Simulation summary

Within r2SCAN, tetragonal KMn<sub>3</sub>N (space group P4/mmm, #123) is found to have an atomic volume of 16.2 Å^3/atom.
Ti2Nb3Co4CuGe5 (space group Pnma) was studied in r2SCAN, where its atomic volume equals 14.0 Å^3/atom.
cubic Li<sub>2</sub>PdSi (space group F-43m, #216) was studied in r2SCAN, where its atomic volume equals 12.9 Å^3/atom.
Within HSE06, tetragonal magnesium antimonate (MgSb<sub>2</sub>O<sub>6</sub>) (space group P4<sub>2</sub>/mnm, #136) is found to have an atomic volume of 11.2 Å^3/atom. In the lab, MgSb2O6 (P42/mnm) shows a volume of 10.97 Å³/atom (diffraction).
monoclinic Ti<sub>2</sub>PoO<sub>6</sub> (space group C2, #5) was studied in HSE06, where its atomic volume equals 12.5 Å^3/atom.
W4B3 (space group C2/m) was studied in r2SCAN, where its atomic volume equals 11.5 Å^3/atom.
Pd2SeI2 (space group I41/amd) was studied in r2SCAN, where its atomic volume equals 34.8 Å^3/atom.
Within HSEsol, monoclinic CuTa<sub>3</sub>O<sub>8</sub> (space group P2<sub>1</sub>/c, #14) is found to have an atomic volume of 11.5 Å^3/atom.
monoclinic BiSbSeS<sub>3</sub> (space group C2/m, #12) was studied in r2SCAN+rVV10, where its atomic volume equals 25.2 Å^3/atom.
Within r2SCAN, MgZnBr4 (space group P2/m) is found to have an atomic volume of 27.2 Å^3/atom.
rhombohedral CuBe<sub>3</sub>CoO<sub>5</sub> (space group R3m, #160) was studied in r2SCAN+U, where its atomic volume equals 8.0 Å^3/atom.
Rb2V2WTeO12 (space group C2) was studied in r2SCAN+U, where its atomic volume equals 14.3 Å^3/atom.
La2MgGeO6 (space group R-3) was studied in HSE06, where its atomic volume equals 11.7 Å^3/atom.
trigonal CaTa<sub>3</sub>ON<sub>5</sub> (space group P3<sub>2</sub>, #145) was studied in HSE06, where its atomic volume equals 12.1 Å^3/atom.
monoclinic SrCu<sub>2</sub>Sn<sub>2</sub>Te<sub>4</sub> (space group Cm, #8) was studied in r2SCAN+rVV10, where its atomic volume equals 30.2 Å^3/atom.
orthorhombic TlMnBr<sub>3</sub> (space group Pnma, #62) was studied in HSEsol, where its atomic volume equals 28.3 Å^3/atom.